Simulation summary

According to r2SCAN meta-GGA, ordered MnSe0.5Te0.5 (space group R3m) (remark: not the ground state) has a maximum site-projected spin moment of 4.387 Bohr magnetons. At the GGA-PBE level, the (11-20) surface of Y2OTe2 (space group P-6m2) (4.0 Å film) shows a calculated smallest direct gap of 0.807 eV. According to GGA-PBEsol, the (11-20) surface of MoP (space group P-6m2) (11.2 Å film) has a work function of 4.62 eV. According to GGA-PBEsol, the (110) surface plane of AlRhCo2 (space group Pmmm) (6.3 Å film) has a surface energy per unit area of 1.89 J/m^2. According to PBE+D3(BJ), a neutral S vacancy (site 1 of 2) in Ga4TeSeS2 (space group P3m1) (32-atom cell, from the pure elements) has a formation energy E_f of 3.35 eV. According to PBE+D3(BJ), a neutral Mo-on-V antisite in MoVSTe3 (space group P3m1) (24-atom cell, from the pure elements) has a formation energy E_f of 0.32 eV. At the MACE-MPA-0 (machine-learned potential) level, Zn2SeTe (space group P3m1) shows a bulk modulus of 49 GPa. According to GGA-PBEsol, a neutral P-on-In antisite (next to 1 As, 2 P and 1 Sb) in In4P2AsSb (space group Pmm2) (32-atom cell, from the pure elements) has a formation energy E_f of 1.92 eV. At the PBE+U level, the (100) surface plane of ordered Zr0.5Ti0.5O2 (space group Pmn21) (7.9 Å film) shows an E_vac − E_VBM of 7.08 eV. According to GGA-PBEsol, the (010) surface of InGaAlP3 (space group Cm) (7.9 Å film) has a surface energy per unit area of 0.82 J/m^2. At the PET-OMat-S (machine-learned potential) level, PbSi3Sn4 (space group Cm) shows a volume per atom of 30.8 Å³ per atom. At the GGA-PBE level, a neutral O vacancy (site 1 of 2) in Cu4O3 (space group I41/amd) (28-atom cell) shows an electronic DOS in a window of about ±0.4 eV centered on the Fermi energy of 0.465 states/eV per atom, a spin polarisation of the electronic states near the Fermi level of -8.74 % and a maximum site-projected spin moment of 0.203 Bohr magnetons. At the GGA-PBE level, ordered Al0.5In0.5GaO3 (space group Cm) shows a volume per atom of 11.6 Å³ per atom. According to GGA-PBE, In on the Si site (next to 3 Ge, 2 Si and 5 W) in W3GeSi5 (space group Fmm2) (1 in 15) has an electronic DOS in a window of about ±0.4 eV centered on the Fermi energy of 0.188 states/eV per atom. According to EAM (force field), the (10-10) surface of hcp Ni (space group P63/mmc) (12.9 Å film) has a surface energy per unit area of 1.73 J/m^2. In experiments on Ni (Fm-3m), the mean surface energy is 1.94 J/m² (at melting point, in vacuum, zero creep). According to HSE06+D3(BJ), BiSbBr6 (space group C2) has a calculated VBM–CBM gap of 2.98 eV. According to GGA-PBEsol, a (110) film of ScInN2 (about 9 Å thick ({100} on the underlying cubic axes), with Y for the outermost Sc) has a work function of 3.36 eV. According to LAK, cubic Mg2Ge (remark: doubtful: it includes the strain energy of another functional's geometry) has a formation energy from the elements of -0.22 eV atom⁻¹. In experiments on it, the formation enthalpy is -120 kJ/mol (most negative of the published measurements). According to GGA-PBEsol, ordered Sn0.5Ge0.5S0.5Se0.5 (space group Pmc21) has a bulk modulus of 39 GPa. At the GGA-PBEsol level, RuCoNi (space group P3m1) shows a magnetic moment of 0.54 μ_B/atom. According to DFT-LDA, the (001) surface of scheelite-type RbTcO4 (space group I41/a) (6.5 Å film) has a conduction band minimum below the vacuum level of 4.09 eV. According to WC, the (111) surface plane of L12 ScPd3 (9.1 Å film) (remark: doubtful: it includes the strain energy of another functional's geometry) has a surface energy per unit area of 1.76 J/m^2. According to RPBE, the (100) surface plane of FeCoNi (space group Imm2) (6.2 Å film) (remark: doubtful: it includes the strain energy of another functional's geometry) has a surface energy per unit area of 2.35 J/m^2. According to GGA-PBE, As on the Si site (next to 1 Nb, 5 Pt and 2 Si) in NbPt2Si3 (space group Pmc21) (1 in 12) has an electronic DOS in a window of about ±0.4 eV centered on the Fermi energy of 0.284 states/eV per atom. At the GGA-PBEsol level, the (100) surface plane of ordered Ga0.2Al0.8Sb (space group Imm2) (4.4 Å film) shows a surface energy per unit area of 0.53 J/m^2. At the GGA-PBEsol level, the (010) surface plane of ordered In0.5Al0.5Bi (space group Amm2) (6.0 Å film) shows a work function of 4.34 eV. At the HSE06@PBE level, the (10-11) surface of Y2TeO6 (space group R-3) (9.8 Å film) shows a calculated VBM–CBM gap of 4.73 eV. At the PBE+D3(BJ) level, ordered Cd0.25Hg0.75I1.25Br0.75 (space group Pmm2) shows a CBM effective mass of 0.21 m_0. At the MACE-MPA-0+D3(BJ) (machine-learned potential) level, ZrGe2Si3O12 (space group P1) shows a bulk modulus of 36 GPa. At the SevenNet-0+D3(BJ) (machine-learned potential) level, O substituting for N (next to 3 Ge) in Ge3Si3N8 (space group P-6) (1 in 16) shows a substitution energy E_sub of -1.71 eV. At the GGA-PBEsol level, Sb substituting for Si (next to 3 Si and 1 Sn) in SnSi3 (space group R3m) (1 in 21) shows a substitution energy E_sub of 0.45 eV. At the HSE06 hybrid DFT level, the (11-20) surface of PbSnSSe (space group R3m) (4.2 Å film) shows a conduction band minimum below the vacuum level of 3.17 eV.